Computed values

| compound | space group | system | theory | remark | calculated largest spacing between adjacent energy levels near the Fermi level [eV] | calculated energy of the lowest unoccupied state relative to the highest occupied state [eV] | observed |
|---|---|---|---|---|---|---|---|
| α-TeO$_{2}$ | - | - | HSE06@PBE | - | 3.906 | 3.906 | optical gap 3.75 eV (α) |
| PbO | - | two-dimensional crystal | LDA | - | 2.380 | 2.380 | - |
| LiAgAu2I8 | P-1 | - | PBEsol+D3(BJ) | - | 1.657 | 0.113 | - |
| CO$_{2}$ | P3$_{1}$21, #152 | - | LDA | - | 6.074 | 6.074 | - |
| Sb$_{6}$SSe$_{4}$Te$_{4}$ | Cm, #8 | - | HSE06@PBE | - | 0.462 | 0.462 | - |
| GaAl$_{2}$InO$_{6}$ | R3, #146 | neutral Ga-on-Al antisite defect (site 2 of 2), calculated in a cell of 40 atoms | PBEsol | - | 3.075 | 3.075 | - |
| ordered ZnS$_{0.5}$Se$_{0.5}$ | P$\bar{4}$m2, #115 | - | HSE06@PBE | - | 2.754 | 2.754 | - |
| In$_{2}$GaP$_{3}$ | Imm2, #44 | neutral In-on-Ga antisite defect, calculated in a cell of 30 atoms | HSE06@PBE | - | 1.581 | 1.581 | - |
| ordered ZnSe$_{0.75}$Te$_{0.25}$ | P3m1, #156 | - | r2SCAN+D3(BJ) | - | 1.041 | 1.041 | - |
| ScZnInO$_{4}$ | R3m, #160 | neutral O interstitial, 28-atom supercell at +3% (0001) epitaxial strain | r2SCAN0 | - | 4.279 | 4.279 | - |
| FeSi-type RuSi | P213 | - | HSE06 | - | 0.891 | 0.891 | band gap 0.31 eV (activated resistivity) |
| WMoS$_{3}$Se | P3m1, #156 | Cr at the W position, site fraction 1/4 | HSE06 | doubtful | 1.067 | 1.067 | - |